Computed values

compound & symmetry & system & method & remark & highest zone-center phonon [cm⁻¹] & experimental value \\
\hline
ceria (CeO2) & Fm-3m & +2.4% uniaxial strain along [110] & r2SCAN & without LO-TO splitting & 439 & unstrained CeO2 (fluorite, Fm-3m): highest zone-centre phonon 465 cm⁻¹ \\
L21 SnPd$_2$Hf & - & - & r2SCAN & without LO-TO splitting & 144 & - \\
Bi2AlO4F & C2/m & - & r2SCAN & without LO-TO splitting & 688 & - \\
IrPtNiAl3 & P4mm & - & PBEsol & without LO-TO splitting & 400 & - \\
SnGe & Imm2 & +1.12% [010]/[100] shear strain & r2SCAN & without LO-TO splitting & 250 & - \\
monoclinic AlNbO4 & C2/m & - & PBEsol & without LO-TO splitting & 921 & - \\
Hg$_2$Cd$_3$S$_5$ & R3m & uniaxially strained by -2% along [0001] & PBEsol & without LO-TO splitting & 295 & - \\
Cr$_2$O & P$\bar{3}$m1 & - & HSE06 & not the ground state; doubtful; without LO-TO splitting & 488 & - \\
MgBaS$_2$ & Cmcm & - & PBEsol & without LO-TO splitting & 405 & - \\
chalcopyrite silver gallium sulfide & I$\bar{4}$2d & uniaxially strained by +0.75% along [001] & N12 & without LO-TO splitting & 355 & unstrained AgGaS2 (I-42d): highest zone-centre phonon 368 cm⁻¹ (a transverse E mode) \\
ZnSeF & C2 & - & MACE-MPA-0+D3(BJ) (machine-learned potential) & without LO-TO splitting & 430 & - \\
PtTiGe & P$\bar{6}$2m & - & PET-MAD-S 1.6 (machine-learned potential) & without LO-TO splitting & 277 & - \\
KRbAu2 & P4/mmm & - & PBEsol & without LO-TO splitting & 135 & - \\
B2 CuPd & Pm$\bar{3}$m & under biaxial strain of -0.5% in the (111) plane & PBEsol & without LO-TO splitting & 229 & - \\
chalcopyrite CuInS2 & I-42d & +3% biaxial strain in the (001) plane & SOGGA & without LO-TO splitting & 310 & unstrained CuInS2 (I-42d): highest zone-centre phonon 328 cm⁻¹ (infrared spectroscopy) \\
NbHf$_3$CN$_3$ & I4mm & - & PET-OMat-S (machine-learned potential) & without LO-TO splitting & 629 & - \\
Ag$_2$BaS$_2$ & P$\bar{3}$m1 & - & r2SCAN & without LO-TO splitting & 255 & - \\
WTaGe$_2$ & Pm & - & HSE06 & without LO-TO splitting & 276 & - \\
ZnGa$_2$Ni$_3$ & P$\bar{3}$m1 & - & SevenNet-0 (machine-learned potential) & without LO-TO splitting & 216 & - \\
PbGaFe & F$\bar{4}$3m & - & LDA & not the ground state; without LO-TO splitting & 184 & - \\
SnPbSSe & R$\bar{3}$m & - & r2SCAN & without LO-TO splitting & 226 & - \\
ZnAuCsSe$_2$ & Cmme & +1.12% [001]/[100] shear strain & PBEsol & without LO-TO splitting & 230 & - \\
In$_3$Ni$_3$Rh$_3$ScY$_2$ & Imm2 & under biaxial strain of +1% in the (010) plane & PBEsol & without LO-TO splitting & 231 & - \\
AgFeCa$_2$O$_6$ & R$\bar{3}$ & - & PBEsol & without LO-TO splitting & 614 & - \\